Calculated properties

We ran PBEsol on AsKSn (space group P63mc) (-1% biaxial strain parallel to (10-10)) and found that its V/N is 30.5 A^3/atom. Experimentally, unstrained AsKSn (P63mc) has a volume of 31.13 Å³/atom (diffraction).
When rock-salt InSe (space group Fm-3m) is calculated with LDA, the V/N is 23.9 A^3/atom.